CsSb2O4(PO4) (C2/m): theory against experiment

Volume
- calculated, r2SCAN meta-GGA: 16.26 Å³/atom
- calculated, r2SCAN+rVV10: 16.07 Å³/atom
- lab: 15.97 Å³/atom (diffraction)